DFT results

DFT-r2SCAN predicts that the point defect Cl(O) in rhombohedral La₄O [R3̄m, No. 166] (on 1 of 7 sublattice sites) has a substitution energy E_sub of 2.03 eV.

DFT-r2SCAN gives rhombohedral Ba₂PrSbO₆ (101̄0) [R3̄, No. 148] (t_film = 3.5 Å) a net spin moment of 0.20 μB per atom.

DFT-r2SCAN gives rhombohedral AuInO₂ [R3̄m, No. 166] (remark: doubtful: the gap is so narrow that the bands may be inverted) a me* of 0.40 m₀.

PBE0 predicts that the point defect V(Mn) (q = 0) (next to 4 Br and 2 S) in monoclinic MnBiS₂Br [C2/m, No. 12] (cell size N_atoms = 30) (remark: not the ground state) has a theoretical max. energy gap near EF of 1.214 eV, a theoretical E_LUMO − E_HOMO of 0.000 eV, a total spin moment per cell of 23 μB and a highest spin moment of any atom of 4.471 μB.

In experiments on Rb2CuCl2Br2 (Cmce), the volume is 30.52 Å³/atom (diffraction). DFT-r2SCAN predicts that Rb2CuCl2Br2 [Cmce] has a cell volume per atom of 30.6 Å3/atom.

DFT-PBEsol gives tetragonal CaNiAsN (100) [P4/nmm, No. 129] (t_film = 3.7 Å) (remark: doubtful: the gap is so narrow that the bands may be crossed or inverted) a theoretical lowest direct bandgap of 0.212 eV.

rVV10 predicts that Ti substituting for Zr in Zr2Si [I4/mcm] (1 in 16) has a density of states within about 0.4 eV of the Fermi energy of 0.624 states/eV per atom.

DFT-r2SCAN predicts that Ag9In2Ga [P4/mmm] has a density of states within about 0.4 eV of the Fermi energy of 0.312 states/eV per atom.